DFT results

Task: estimate the r2SCAN+D3(BJ) result for a substitutional Br impurity at the Se site (Br_{Se}) (site 4 of 4) in Pt5 S1 Se4 Te5 in P3m1, trigonal (substitution level 1/12).
Answer: density of states within about 0.4 eV of the Fermi level 0.372 states/eV per atom

Task: estimate the HISS result for Ca1 Co1 Ga4 in P2_1/m, monoclinic.
Answer: density of states within about 0.4 eV of the Fermi level 0.361 states/eV per atom

Q: What does PET-OMat-S (machine-learned potential) give for Bi1 Co2 Nb6 Sb1 in Pm, monoclinic?
A: The volume is 18.5 Å³ per atom.

Task: estimate the PBEsol result for Fr8 Hf1 Te8 Zr1 in Amm2, orthorhombic.
Answer: energy of mixing from Fr4HfTe4 and Fr4ZrTe4 in the I-42m structure 0.021 meV/atom

Task: estimate the PET-OMAD-S (machine-learned potential) result for Hf6InGaN in P3m1.
Answer: volume 18.4 Å³ per atom

Q: What does HISS give for In3 Ir2 Ti1 Zr2(010) in Amm2, orthorhombic (t_film = 19.3 Å)?
A: The density of states within about 0.2 eV of the Fermi level is 0.390 states/eV per atom.

Q: What does r2SCAN give for a substitutional Cl impurity at the S site (Cl_{S}) in tetragonal PdS (substitution level 1/16)?
A: The lattice constant a is 6.493 Å, the lattice constant c is 6.651 Å, the mean distance from the doped site to its 4 nearest neighbours is 2.443 Å and the change in volume per atom is 0.815 %.

Q: What does r2SCAN give for a neutral vanadium antisite on the Cu site in Au6 Cu1 V1 in Pmmm, orthorhombic (32-site supercell)?
A: The density of states within about 0.4 eV of the Fermi level is 0.620 states/eV per atom, the spin polarisation near the Fermi level is 10.70 %, the net spin moment of the cell is 3.514 μB and the largest spin moment on one atom is 2.819 μB.

Task: estimate the r2SCAN+SOC result for Mo5 Ti1 V6 in Cmmm, orthorhombic.
Answer: volume 14.4 Å³ per atom

Q: What does MS-B86bl give for Al2 Ir2 La1(100) in P4/nmm, tetragonal (t_film = 8.5 Å)?
A: The density of states within about 0.2 eV of the Fermi level is 0.589 states/eV per atom.

Q: What does AM05 give for NbW4Mo5 in P4/mmm?
A: The density of states within about 0.2 eV of the Fermi level is 0.577 states/eV per atom.

Task: estimate the WC result for In1 Mg1 Ni1 Pd1 in F-43m, cubic (remark: doubtful: it includes the strain energy of another functional's geometry).
Answer: formation energy -0.42 eV per atom

Task: estimate the SevenNet-0 (machine-learned potential) result for LaGa2 in P6/mmm.
Answer: volume 24.1 Å³ per atom
In the lab, it shows a volume of 23.71 Å³/atom (diffraction).

Task: estimate the WC result for Bi substituting for Cu in delafossite CuInO2 in R-3m (1 in 7) (remark: doubtful: it includes the strain energy of another functional's geometry).
Answer: substitution energy 0.70 eV

Q: What does HSE06 give for a slab cut parallel to the (11-20) plane of Ge1 Rh1 Ti1 (thickness ≈ 9 Å, indices referred to the ordered cell, Ir substituted for the outermost Rh)?
A: The calculated band gap is 0.00 eV.

Task: estimate the r2SCAN+D3(BJ) result for a two-dimensional (2D) nanosheet of O2 Sn1 in P-3m1, trigonal (2 ML).
Answer: ionization potential 8.67 eV
When O2 Sn1 (P42/mnm) is measured, the ionisation energy is 7.9 eV (valence band maximum relative to vacuum).